Formula	Symmetry	System	Functional	Remark	Calculated band gap [eV]	experiment
monoclinic YGa$_2$AlN$_4$	Pm	-2.4% biaxial strain in the (001) plane, other dimensions held	HSE06@PBE	-	3.2	-
monoclinic Ba$_2$LaNbO$_6$	C2/m	-1.2% biaxial strain in the (001) plane	HSE06@PBE	-	5.0	-
orthorhombic ordered Hf$_{0.5}$Ti$_{0.5}$O$_2$	Pmmm	+4.5% shear strain between [001] and [100]	PBE0	-	4.1	Hf0.5Ti0.5O2 (orthorhombic, Pbcn): optical gap 3.42 eV (film, annealed, indirect allowed transition, XPS Hf:Ti 0.38:0.62, optical absorption)
cubic ordered Sn$_{0.625}$Ge$_{0.375}$	P-43m	-	LAK	-	0.0	-
hexagonal SrZrRu$_6$Si$_4$	P6/mmm	at 2 GPa	DFT (PBE)	-	0.0	-
cubic ordered Sn$_{0.25}$Si$_{0.75}$C	P-43m	+1% uniaxial strain along [111], other dimensions held	GW (G0W0@PBE)	-	2.4	-
BaTiO3	Amm2	-	DFT (PBEsol)	-	2.3	BaTiO3 (tetragonal, P4mm): band gap 3.2 eV (approximate)
hexagonal TiTaSi$_2$	P-6m2	-1.2% biaxial strain in the (010) plane	DFT (PBE)	-	0.0	-
PbSb2O6	P-31m	+0.8% biaxial strain in the (10-10) plane	HSE06@PBE	-	3.3	unstrained PbSb2O6 (P-31m): band gap 3.54 eV (powder, UV-vis diffuse reflectance)
trigonal cadmium silicon arsenide	P3m1	at 3 GPa	DFT-LDA	-	0.0	CdSiAs2 (I-42d) at ambient pressure: band gap 1.6 eV
tetragonal ordered Sn$_{0.5}$Ge$_{0.5}$O$_2$	I-4m2	-1.2% uniaxial strain along [001]	PBE+D3(BJ)	-	0.8	-
Mg2AsBr	R3m	using the Mg2AsCl cell parameters	DFT (PBE)	-	0.2	-
α-gallium oxide	R-3c	+0.8% biaxial strain in the (0001) plane	HSE06@PBE	-	4.2	unstrained Ga2O3 (α, corundum, R-3c): band gap 5.1 eV
rhombohedral ordered Ga$_{1.5}$Al$_{0.5}$O$_3$	R32	R32 order with 38% unlike pairs	DFT (PBEsol)	-	3.3	Ga1.5Al0.5O3 (alloy, monoclinic beta, C2/m): band gap 5.15 eV (film, XPS energy loss onset)
tetragonal ordered Sc$_{0.4}$In$_{0.2}$Al$_{0.4}$N	I4/mmm	+1% uniaxial strain along [001]	r2SCAN meta-GGA	-	1.2	-
hexagonal BeSc$_2$P$_2$S	P-6m2	-	HSE06 hybrid DFT	-	1.2	-
Ga5BiAl2O12	R3	-	DFT (PBE)	-	2.2	-
HfNb3C4	Pmmn	-	DFT (PBEsol)	-	0.0	-
ruthenium	-	+0.5% biaxial strain in the (0001) plane	r2SCAN meta-GGA	-	0.0	unstrained Ru (hexagonal, P63/mmc): band gap 0 eV (a metal, no gap)
orthorhombic LiInOTe	Pmm2	-0.75% biaxial strain in the (001) plane	r2SCAN meta-GGA	doubtful: it relaxed to a cell whose proportions differ from the given one's by over 8%	0.0	-
rhombohedral Fe$_2$OSe	R-3m	on the lattice of Cd2OSe	r2SCAN meta-GGA	-	0.0	-
monoclinic CoPt$_2$PdSi$_4$	Pm	-	DFT (PBE)	-	0.0	-
trigonal Ga$_2$SiTe	P3m1	-1% biaxial strain in the (0001) plane	HSE06 hybrid DFT	-	0.3	-
hexagonal La$_2$Ni$_4$Zn$_3$Ge$_3$	P6/mmm	+2.4% biaxial strain in the (0001) plane	DFT (PBE)	-	0.0	-
orthorhombic magnesium silicon nitride	-	-	GLLB-SC	-	6.7	band gap 5.6 eV (wurtzite-type superstructure, orthorhombic, powder, X-ray absorption and emission spectroscopy)
tetragonal BAlSb$_2$	P-4m2	+2.4% uniaxial strain along [110]	PBE0	doubtful: the step to a band edge, which was taken from another method's bands, may not hold here	0.0	-
β-TaNO	-	+1.5% uniaxial strain along [100], other dimensions held	HSE06@PBE	-	3.4	unstrained TaNO (P21/c): band gap 2.4 eV
monoclinic ZrSi$_3$O$_8$	C2/m	-	WC	-	2.8	-
cubic NiCu$_2$	Fm-3m	-	HSE06 hybrid DFT	-	0.0	-
ScAuGe	P63mc	+3% biaxial strain in the (11-20) plane, other dimensions held	r2SCAN meta-GGA	-	0.0	-
β-yttrium disilicate	C2/m	-	DFT (PBEsol)	-	4.8	-
SnC	P3m1	at 4.5 GPa	DFT (PBE)	-	0.9	-